{"formula": "monoclinic Cd2Hg2SeTe2S", "sg": "Cm", "xc": "r2SCAN", "atomic volume [Å3/atom]": 31.3}
{"formula": "tetragonal Rb2TeO2F4", "sg": "I4/m", "xc": "PBEsol", "remark": "doubtful", "harmonic mean of the directional hole effective masses [m0]": 6.483}
{"formula": "Ti4Co3", "sg": "R-3", "case": "neutral Ti vacancy (next to 8 Ti), 28-atom cell, Ti-rich", "xc": "PET-OMat-S (machine-learned potential)", "defect formation enthalpy ΔH_f [eV]": 0.20}
{"formula": "tetragonal Ir3Ni", "sg": "P4/mmm", "case": "(110) surface plane, 3.8 Å thick film", "xc": "HISS", "electronic DOS in a window of about ±0.2 eV centered on the Fermi energy [states/eV per atom]": 1.013}
{"formula": "triclinic KMgSbBr5Cl", "sg": "P1", "xc": "HSE06", "crystallographic density D_x [g/cm³]": 3.290, "average nearest-neighbor distance [Å]": 2.702, "unit-cell edge length a [Å]": 7.018, "lattice parameter b [Å]": 7.041, "unit-cell parameter c [Å]": 7.275, "average nearest-neighbor distance around Cl (CN = 2) [Å]": 2.601}
{"formula": "MgAuSe2O6", "sg": "P-1", "case": "neutral O interstitial, 30-atom cell, from the pure elements", "xc": "r2SCAN", "defect formation enthalpy ΔH_f [eV]": -0.50}
{"formula": "tetragonal YAlGe", "sg": "I4/mmm", "case": "Hf dopant on an Y site, on 1 of 10 sublattice sites", "xc": "r2SCAN", "unit-cell edge length a [Å]": 4.099, "unit-cell parameter c [Å]": 14.27, "mean distance between the dopant and its 9 nearest neighbours [Å]": 2.907, "volume change per atom [%]": -1.532}
{"formula": "TeSeO4", "sg": "Ima2", "xc": "DSH", "median of the energy distribution of optical transitions [eV]": 8.743}
{"formula": "monoclinic Sr3Ag2Ga7", "sg": "C2/m", "case": "neutral antisite Ag on the Ga sublattice (site 1 of 3), relative to the pure elements, supercell of 36 atoms", "xc": "AM05", "remark": "doubtful: it includes the strain energy of another functional's geometry", "defect formation enthalpy ΔH_f [eV]": 0.39}
{"formula": "hexagonal Y6NiIn2", "sg": "P-62m", "case": "Ta dopant on an Y site (14-fold site), on 1 of 18 sublattice sites", "xc": "TM", "remark": "doubtful: it includes the strain energy of another functional's geometry", "energy of substitution [eV]": 1.24}
{"formula": "tetragonal NiCu2Al", "sg": "I-4m2", "xc": "PBEsol", "computed band-gap energy [eV]": 0.00}
{"formula": "TiV2Ir", "sg": "Ama2", "case": "(110) surface, 3.9 Å film", "xc": "r2SCAN", "electronic DOS in a window of about ±0.2 eV centered on the Fermi energy [states/eV per atom]": 1.172}
{"formula": "monoclinic SrY3Pd4", "sg": "Cm", "xc": "r2SCAN", "average nearest-neighbor distance around Y (CN = 7) [Å]": 3.016, "average nearest-neighbor distance around Sr (CN = 7) [Å]": 3.092}
{"formula": "cubic LiI", "sg": "Fm-3m", "case": "(110) surface plane, 10.5 Å thick film", "experimental value": "bulk LiI (Fm-3m): optical gap = 5.94 eV (lowest exciton peak)", "xc": "LDA (VWN)", "computed band-gap energy [eV]": 3.47}
{"formula": "hexagonal ZrAu3Al2", "sg": "P63/mmc", "case": "Pd dopant on an Au site (11-fold site), on 1 of 18 sublattice sites", "xc": "MACE-MPA-0 (machine-learned potential)", "energy of substitution [eV]": -0.70}
{"formula": "tetragonal NiCu4", "sg": "I4/m", "case": "(110) surface plane, 7.9 Å thick film", "xc": "r2SCAN+rVV10", "electronic DOS in a window of about ±0.2 eV centered on the Fermi energy [states/eV per atom]": 0.470}
{"formula": "MnRhNiGa", "sg": "F-43m", "case": "(110) surface, 8.3 Å film", "xc": "HSE03", "electronic DOS in a window of about ±0.2 eV centered on the Fermi energy [states/eV per atom]": 0.325, "spin polarisation in the vicinity of the Fermi level [%]": 15.52, "largest single-site spin moment (m_max) [μ_B]": 4.360}
{"formula": "cubic Sr2LaFeO6", "sg": "Fm-3m", "xc": "PBEsol", "remark": "not the ground state; doubtful: two programs disagree under PBEsol", "computed band-gap energy [eV]": 0.33}
{"formula": "tetragonal Ti2Ru", "sg": "I4/mmm", "xc": "LDA", "electronic DOS in a window of about ±0.4 eV centered on the Fermi energy [states/eV per atom]": 1.035}
{"formula": "K4MgCdSn2", "sg": "P-6m2", "case": "Sr substituting for K (next to 4 K, 3 Mg and 4 Sn), 1 in 16", "xc": "HSE06", "remark": "doubtful", "energy of substitution [eV]": -0.24}
{"formula": "tetragonal La2Cu3ZnAl4", "sg": "P-4m2", "case": "neutral missing La atom, relative to the pure elements, supercell of 30 atoms", "xc": "r2SCAN", "defect formation enthalpy ΔH_f [eV]": 4.28}
{"formula": "tetragonal MoFeRhNi", "sg": "I-4m2", "case": "(100) surface plane, 9.1 Å thick film", "xc": "PBEsol", "total magnetic moment per atom [Bohr magnetons per atom]": 0.55}
{"formula": "monoclinic Pb2Sn6Se5S3", "sg": "Cm", "xc": "LDA", "average electron effective mass [m0]": 0.19}
{"formula": "IrRhAl4", "case": "(010) surface slab, slab thickness of about 7 Å, surface indexed in the ordered cell", "xc": "PBEsol+DMFT", "largest long-lived d-shell local moment in the paramagnetic state [μ_B]": 0.049, "instantaneous d-shell moment (maximum over sites) [μ_B]": 1.123, "mass enhancement m*/m": 1.019}